{"formula": "hexagonal close-packed Ag", "case": "(101̄0) surface, 9.9 Å film", "xc": "DFT (PBEsol)", "average nearest-neighbor distance ⟨dNN⟩ [angstrom]": 2.819, "slab thickness between the outermost nuclei [angstrom]": 8.074, "minimum interatomic distance [angstrom]": 2.797}
{"formula": "delta-AuSn", "case": "Sn-site Cd, 1 in 16", "xc": "MACE-MPA-0 (machine-learned potential)", "ΔE_sub [eV]": 0.06}
{"formula": "PbSn3O4", "sg": "Pmm2", "case": "sheet, 1 layer", "xc": "DFT-LDA", "theoretical bandgap [eV]": 2.55}
{"formula": "orthorhombic Hf₃Nb₅C₇N", "sg": "Amm2, orthorhombic", "xc": "r2SCAN meta-GGA", "DOS within ~0.4 eV of EF [states/eV per atom]": 0.290}
{"formula": "GaP", "sg": "I-4m2", "case": "Zn substituting for Ga, under +1.5% of biaxial strain in the (001) plane, 6.25% Zn", "xc": "DFT (PBEsol)", "lattice parameter along the a axis [angstrom]": 3.901, "cell parameter along the c axis [angstrom]": 5.345, "average bond length at the dopant site (4 nearest neighbors) [angstrom]": 2.348, "ΔV/V (per-atom volumes) [%]": -0.306}
{"formula": "rhombohedral GeBi₂Te₄", "sg": "R3̄m, rhombohedral", "case": "atomically thin sheet, 2 layers", "xc": "r2SCAN meta-GGA", "IP [eV]": 5.07}
{"formula": "orthorhombic NbPS", "sg": "Immm, orthorhombic", "xc": "DFT (PBEsol)", "lattice parameter along the a axis [angstrom]": 3.389, "unit-cell parameter b [angstrom]": 4.685, "cell parameter along the c axis [angstrom]": 11.90, "crystal density [g/cm3]": 5.480, "average nearest-neighbor distance ⟨dNN⟩ [angstrom]": 2.447, "minimum interatomic distance [angstrom]": 2.221, "lab value": "a = 3.438, b = 4.725, c = 11.88 Å (diffraction, on the paper's own axes), density = 5.29 g/cm³ (powder)"}
{"formula": "orthorhombic FeNi₂", "sg": "Pmmm, orthorhombic", "xc": "MACE-MPA-0 (machine-learned potential)", "remark": "without LO-TO splitting", "highest Γ-point phonon frequency [1/cm]": 249}
{"formula": "tetragonal BaLaGaO₄", "sg": "I4mm, tetragonal", "xc": "PBE0@PBE", "theoretical min. direct gap [eV]": 5.819}
{"formula": "HfZrO4", "sg": "Pc", "case": "(010) surface, 10.1 Å film", "xc": "DFT (PBEsol)", "conduction band minimum below the vacuum level [eV]": 3.60}
{"formula": "β-Si₃N₄", "case": "(0001) surface, 5.8 Å film", "xc": "r2SCAN+D3(BJ)", "theoretical min. direct gap [eV]": 2.809, "lab value": "bulk Si3N4 (c (cubic), Fd-3m): band gap = 4.8 eV"}
{"formula": "Pd", "case": "(001) surface, 17.7 Å film", "xc": "DFT (PBE)", "DOS within ~0.2 eV of EF [states/eV per atom]": 2.219}